{"compound": "SiC", "space_group": "Imm2", "method": "LDA", "mean atomic volume [Å^3/atom]": 10.5, "observed": "SiC (51-layer polytype, R3m): volume 10.34 Å³/atom (diffraction)"}
{"compound": "Al2PSb", "space_group": "R3m", "method": "LAK", "calculated band gap Eg [eV]": 0.98}